Within GGA-PBEsol, TiMoAlC [P-3m1] (remark: without LO-TO splitting) is found to have an ω_max(Γ) of 665 1/cm. Mo1 N2 V1 [P-6m2] was studied in r²SCAN, where its near-Fermi-level density of states (DOS, window half-width ≈ 0.2 eV) equals 0.537 states/eV per atom. Within PW91, Ga1 In1 O6 Sc2 [R3] (+0.5% (0001) biaxial strain) is found to have a volume of 11.9 Å^3/atom. As measured, HfGeO4 (I41/a) has a volume of 10.34 Å³/atom (diffraction). scheelite HfGeO4 was studied in GGA-PBE, where its volume equals 10.6 Å^3/atom. Within r²SCAN, Co1 Cu2 F4 [P4122] is found to have a maximum local spin moment of 2.750 Bohr magnetons. Experiment gives Ir3 Nb1 (Pm-3m) a volume of 14.75 Å³/atom (diffraction). Within MACE-MPA-0 (machine-learned potential), Ir3 Nb1 [Pm-3m] is found to have a volume of 15.2 Å^3/atom. Ge2 Hf1 O8 Si1 [Pmmm] was studied in SevenNet-l3i5 (machine-learned potential), where its volume equals 10.2 Å^3/atom. Within PET-OMat-S (machine-learned potential), Ag1 In1 [R-3m] is found to have a volume of 21.4 Å^3/atom. Au1 Ga1 Te2 [R3m] (fixed AuInTe2 cell) was studied in PW91 (remark: doubtful), where its near-Fermi-level density of states (DOS, window half-width ≈ 0.2 eV) equals 0.254 states/eV per atom. Al1 Ga2 P3 [P3m1] (+2.4% (0001) biaxial strain, out-of-plane dimension fixed) was studied in PBE+D4, where its energy difference ΔE with respect to the unstrained lattice equals 14.86 meV atom⁻¹ and its half-trace of the in-plane stress tensor (compression negative) equals 4.683 GPa. Within GGA-PBE, O6 Pb1 Sn1 Zr2 [P4/mmm] (remark: doubtful) is found to have a hole effective mass (harmonic mean over directions) of 0.459 m0. Within LDA, Co5 Cu1 Sn6 [P-3m1] is found to have a near-Fermi-level density of states (DOS, window half-width ≈ 0.4 eV) of 0.810 states/eV per atom. Cr1 Mg2 Mo1 O8 [Amm2] (-0.75% uniaxial strain parallel to [100]) was studied in LDA+U, where its energy difference ΔE with respect to the unstrained lattice equals 0.183 meV atom⁻¹ and its stress along the uniaxial loading direction (positive for tension) equals -0.652 GPa. GeSi2 [Cm] was studied in SCAN, where its calculated lowest direct band-gap energy E_dir equals 1.182 eV. Within CHGNet 0.3.0 (machine-learned potential), YB6 [Pm-3m] is found to have a volume of 9.9 Å^3/atom. Within GGA-PBE, Ga2 N4 Sc1 Y1 [R-3m] is found to have a CBM effective mass of 0.31 m0. Within PET-MAD-S 1.6 (machine-learned potential), Ni1 Ru1 Si1 Sn1 [Pmn21] is found to have a volume of 15.5 Å^3/atom. PtPdBr8 [Imm2] was studied in RPBE, where its Debye temperature from elastic constants equals 110.5 K. Within PW91, Cd2 O6 Si1 Ti1 [Fm-3m] is found to have a volume of 10.5 Å^3/atom. Within rev-vdW-DF2, Sb2 Se2 Sn1 Te2 [R3m] (+1% uniaxial strain parallel to [1-100]) is found to have a volume of 29.8 Å^3/atom. wurtzite BeSe (-1.5% (0001) biaxial strain) was studied in MACE-MPA-0 (machine-learned potential), where its volume equals 17.5 Å^3/atom. Within r2SCAN+rVV10, Hf1 Se2 Te2 Ti1 [P3m1] is found to have a formation energy per atom of -1.15 eV per atom. YMnAs2 [P4/nmm] was studied in SevenNet-0 (machine-learned potential), where its volume equals 19.0 Å^3/atom. Within GGA-PBEsol, CrTaO4 [Pmn21] (no spin) is found to have a volume of 11.1 Å^3/atom. Al1 In1 N5 Sc3 [Cm] was studied in r2SCAN+rVV10, where its CBM effective mass equals 0.46 m0. Within PBE+SOC, In1 Na1 O1 [P4/mmm] (+1.5% (001) biaxial strain) is found to have a near-Fermi-level density of states (DOS, window half-width ≈ 0.2 eV) of 0.221 states/eV per atom and a mean magnitude of the group velocity on the Fermi surface of 5.085 10⁵ m/s. Al2 As1 P1 [R3m] (+0.5% (0001) biaxial strain) was studied in GGA-PBEsol (remark: without LO-TO splitting), where its ω_max(Γ) equals 414 1/cm. Ge1 N8 Si5 [Pm] (+3% uniaxial deformation along [010], cell otherwise fixed) was studied in GGA-PBE, where its average nearest-neighbor distance equals 1.759 Å, its smallest first-neighbour distance of nitrogen equals 1.732 Å and its longest N–neighbour distance in the first coordination sphere equals 1.856 Å. Sn [Pm-3m] was studied in PBE+D3(BJ), where its mean magnitude of the group velocity on the Fermi surface equals 13.45 10⁵ m/s. Experimentally, unstrained NiAl (Pm-3m) has a volume of 11.96 Å³/atom (diffraction). B2 NiAl [Pm-3m] (+2% uniaxial strain along [110]) was studied in GGA-PBEsol, where its volume equals 11.8 Å^3/atom. As measured, unstrained In2O3 (R-3c) has a volume of 12.61 Å³/atom (diffraction). Within GGA-PBEsol, corundum-type In2O3 [R-3c] (-2% biaxial strain in the (0001) plane) is found to have a volume of 12.5 Å^3/atom. Ag1 Co2 Cu1 Nb2 [Pmma] was studied in GGA-PBEsol, where its volume equals 13.8 Å^3/atom.